compound & symmetry & method & result & experimental value \\
\hline
AlCuRbF$_6$ & Pnma & r2SCAN+U & modulus of the copper nuclear quadrupole coupling e²Qq/h 149 MHz; maximum copper nuclear quadrupole resonance (NQR) frequency 75.1 MHz; EFG V$_{zz}$ (Al) 1.57 ×10²¹ V/m²; EFG asymmetry parameter η at the Al site 0.19; modulus of the aluminum nuclear quadrupole coupling e²Qq/h 5.58 MHz; maximum aluminum nuclear quadrupole resonance (NQR) frequency 1.66 MHz & - \\
Sr2CuGe & P21/m & DFT-r2SCAN & atomic volume 29 Å³/atom & - \\
InPd$_9$La$_2$ & Cmmm & DFT-r2SCAN & L* value 81; CIELAB red-green coordinate a* 2; b* value 3; CIE 1976 a,b chroma 3 & - \\
InAu$_5$Sc$_6$ & Immm & DFT-r2SCAN & distance between the nearest scandium and gold atoms 2.86 Å; distance between the nearest scandium and indium atoms 3.01 Å & - \\
Rh$_8$Hf & I4/mmm & DFT-r2SCAN & free-carrier plasma frequency 4.56 eV; √⟨v_F²⟩ 3.30 ×10⁵ m/s; ρ$_{0λ}$ product 8.94 ×10⁻¹⁶ Ω m²; min. plasma freq. 4.28 eV; largest intraband plasma frequency 5.08 eV; ρ$_{0λ}$ along the best axis 7.43 ×10⁻¹⁶ Ω m² & - \\
FeScGe & P4/nmm & DFT-r2SCAN & Sc 3d PDOS per atom integrated over occupied states 1.9; band center ε_3d − E$_F$ of occupied Sc states -1.93 eV; Fe 3d PDOS per atom integrated over occupied states 6.7; band center ε_3d − E$_F$ of occupied Fe states -2.86 eV; Ge 4s PDOS per atom integrated over occupied states 1.4; band center ε_4s − E$_F$ of occupied Ge states -9.11 eV & - \\
Rb$_2$LiCmCl$_6$ & Fm$\bar{3}$m & r2SCAN+rVV10 & distance between the nearest lithium and chlorine atoms 2.51 Å; Cm–Cl nearest-neighbor distance 2.67 Å; distance between the nearest rubidium and chlorine atoms 3.67 Å & - \\
Sn$_3$GaSc$_2$ & I4$_1$/amd & DFT-r2SCAN & bulk elastic modulus 72 GPa & - \\
perovskite calcium stannate & - & DFT-HSE06 & calculated E$_g$ (direct) 4.29 eV; calculated band gap including spin-orbit coupling 4.19 eV; calculated minimum vertical band gap in the presence of SOC 4.29 eV & band gap = 4.6 eV (powder, diffuse reflectance) \\
Gd$_2$B$_3$C$_2$ & Cmmm & DFT-r2SCAN & largest sphere-integrated spin magnetisation 6.99 μB & - \\
β-brass (ZnCu) & Pm$\bar{3}$m & DFT-r2SCAN & volume-normalized absorption cross section of a small nanosphere in water (400–700 nm) 27 μm²/μm³; volume-normalized absorption cross section of a small nanosphere in water (700–1350 nm) 0.40 μm²/μm³ & - \\
LaNaFr$_2$Cl$_6$ & Fm$\bar{3}$m & r2SCAN+rVV10 & distance between the nearest sodium and chlorine atoms 2.71 Å; distance between the nearest lanthanum and chlorine atoms 2.76 Å; distance between the nearest francium and chlorine atoms 3.87 Å & - \\
Ce$_2$Rb$_2$Te$_5$ & Cmce & r2SCAN+rVV10 & Rb 4p PDOS per atom integrated over occupied states 6.0; centroid of the occupied Rb 4p PDOS (E$_{VBM}$ = 0) -11.36 eV; Ce 5d PDOS per atom integrated over occupied states 2.2; Ce 4f PDOS per atom integrated over occupied states 1.1; centroid of the occupied Ce 4f PDOS (E$_{VBM}$ = 0) -0.77 eV; Te 5s PDOS per atom integrated over occupied states 1.7 & - \\
Al$_4$RuSc$_2$Ge$_2$ & I4/mmm & DFT-r2SCAN & Sc-3d N(E$_F$) per eV per Sc atom 0.73; Ru-4d N(E$_F$) per eV per Ru atom 0.40; Al-3p N(E$_F$) per eV per Al atom 0.29; Ge-4s N(E$_F$) per eV per Ge atom 0.007; Ge-4p N(E$_F$) per eV per Ge atom 0.19 & - \\
RhMnAgCl$_6$ & P$\bar{3}$1c & r2SCAN with spin–orbit coupling & magnetocrystalline anisotropy constant -0.024 MJ/m³; MCA energy -0.030 meV per magnetic atom & - \\
Bi$_2$ScKCs$_2$ & Ibam & r2SCAN+rVV10 & Bi 6s PDOS per atom integrated over occupied states 1.8; centroid of the occupied Bi 6s PDOS (E$_{VBM}$ = 0) -9.65 eV; Bi 6p PDOS per atom integrated over occupied states 4.5; centroid of the occupied Bi 6p PDOS (E$_{VBM}$ = 0) -1.03 eV & - \\